## Al2PAs (space group R3m), +4.5% biaxial strain in the (0001) plane
HSE06@PBE results
computed band-gap energy: 1.89 eV

## La3Tl (space group Pm-3m)
GGA-PBE results
electronic density of states near the Fermi level (within about 0.2 eV): 1.494 states/eV per atom
average Fermi velocity: 2.751 10⁵ m/s

## Ti3W3Zn4 (space group Amm2)
GGA-PBE results
computed band-gap energy: 0.00 eV

## BAs (space group P6_3/mmc)
HSE06+D3(BJ) results
computed band-gap energy: 0.00 eV
measured: BAs (cubic (zinc blende), F-43m): band gap 1.82 eV (single crystal, 300 K, UV-visible absorption)

## Ga2Al2P3As (space group Amm2), +5.4% shear strain between [001] and [010]
GGA-PBEsol results
remark: doubtful
average electronic part of the relative permittivity: 10.01
static refractive index n(0) averaged over directions: 3.163

## TiVO4 (space group I-4m2), started as Imm2
vdW-DF-C09 results
remark: doubtful: it includes the strain energy of another functional's geometry
formation energy: -2.96 eV atom⁻¹

## ordered Zr0.5Hf0.5O2 (space group Cmmm)
GGA-PBEsol results
volume per atom: 12.5 Å^3/atom

## Hg4S2SeTe (space group P3m1), P3m1 order with 10% unlike pairs
Stillinger-Weber (force field) results
volume per atom: 27.7 Å^3/atom

## VSnSe4, 2D slab, +1.5% biaxial strain in its plane
optB86b-vdW results
magnetic moment: 0.14 μ_B/atom

## CuSbCl2I2 (space group P3m1)
PBE+D3(BJ) results
electronic density of states near the Fermi level (within about 0.2 eV): 0.657 states/eV per atom

## Ag2Bi2SO3 (space group Imm2), on the lattice of Na2Bi2SO3
r2SCAN+D3(BJ) results
⟨d_NN⟩: 2.325 angstrom
average distance from the Ag site to the atoms in its nearest-neighbour shell: 2.439 angstrom

## PrCo3Ga2 (space group P6/mmm)
GGA-PBE results
lattice parameter along the a axis: 9.158 angstrom
c-axis lattice parameter: 3.841 angstrom
measured: a = 8.885, c = 4.114 Å (HoNi2.6Ga2.4 type)

## LuCo3P2 (space group P6/mmm), on the lattice of HfCo3P2
GGA-PBE results
electronic density of states near the Fermi level (within about 0.2 eV): 0.584 states/eV per atom
largest atomic spin magnetic moment: 0.007 μ_B

## ordered Hf0.25Zr0.75 (space group Pmmm)
PET-OMat-S (machine-learned potential) results
softest optical mode frequency at q = 0 (negative if unstable): 66.67 cm^-1

## ordered Ba0.5Sr0.5Si2 (space group P2/m)
GGA-PBE results
remark: doubtful: it includes the strain energy of another functional's geometry
formation energy: -0.34 eV atom⁻¹

## BiFeO2S (space group Pmm2)
optB88-vdW results
electronic density of states near the Fermi level (within about 0.2 eV): 0.483 states/eV per atom
degree of spin polarisation around E_F: -19.64 %
largest atomic spin magnetic moment: 2.842 μ_B

## TiFeO3 (space group Cmcm)
revTPSS results
electronic density of states near the Fermi level (within about 0.2 eV): 0.290 states/eV per atom
degree of spin polarisation around E_F: -99.39 %
largest atomic spin magnetic moment: 3.629 μ_B
measured: TiFeO3 (ilmenite, R-3): ordered moment 4 μB (for Fe)

## CdP2 (space group I4_122), +1.5% shear strain between [110] and [001]
GGA-PBEsol results
CBM effective mass: 0.29 m_0

## AlBN2 (space group R3m)
GGA-PBEsol results
volume per atom: 8.2 Å^3/atom

## Ba3Ga3Si2VO14 (space group P321)
LDA results
computed band-gap energy: 1.94 eV

## Cr3MnSi4 (space group R3), +1.6% biaxial strain in the (0001) plane, other dimensions held
LAK results
remark: doubtful
largest atomic spin magnetic moment: 2.173 μ_B

## CdCl2 (space group R-3m), +2% biaxial strain in the (0001) plane, other dimensions held
PBE+D3(BJ) results
softest optical mode frequency at q = 0 (negative if unstable): 122.0 cm^-1
average electronic part of the relative permittivity: 3.391
static refractive index n(0) averaged over directions: 1.842
n_e − n_o: -0.199
measured: unstrained CdCl2 (R-3m): refractive index 1.85 (at 589 nm, middle principal value)

## NiCu (space group Cmmm)
GGA-PBEsol results
remark: doubtful
electronic density of states near the Fermi level (within about 0.2 eV): 0.855 states/eV per atom

## GeBi3GaTe7 (space group P3m1)
rVV10 results
volumetric mass density: 6.927 g/cm^3
⟨d_NN⟩: 3.061 angstrom
lattice parameter along the a axis: 4.387 angstrom
c-axis lattice parameter: 23.91 angstrom
Ga-site bond length averaged over the 6 nearest neighbours: 3.027 angstrom

## ordered Si0.5Ge2.5N4 (space group Pm), +1.5% biaxial strain in the (001) plane
GGA-PBEsol results
computed band-gap energy: 2.31 eV

## LiYSeTe (space group P3m1)
GGA-PBEsol results
formation energy: -1.54 eV atom⁻¹

## A15 V3Pt
r²SCAN results
remark: doubtful: it includes the strain energy of another functional's geometry
formation energy: -0.45 eV atom⁻¹

## In3GaP4 (space group Cm), +1% biaxial strain in the (100) plane
HSE06@PBE results
computed band-gap energy: 1.07 eV
measured: In0.75Ga0.25P (P63mc): band gap 1.6 eV (nanostructure, 10 K, photoluminescence assigned to band-to-band emission)

## ordered Hf0.25Zr0.75Si (space group Pm)
GGA-PBE results
volume per atom: 17.6 Å^3/atom

## Sn5STe4 (space group I4/mmm)
PET-OMat-S (machine-learned potential) results
formation energy: -0.29 eV atom⁻¹

## Ge2SiN4 (space group I-42d)
LDA results
remark: doubtful
hole eff. mass (directional harmonic avg.): 1.405 m_0

## PtNiAl3 (space group P3m1), at 16 GPa
r²SCAN results
volume per atom: 13.5 Å^3/atom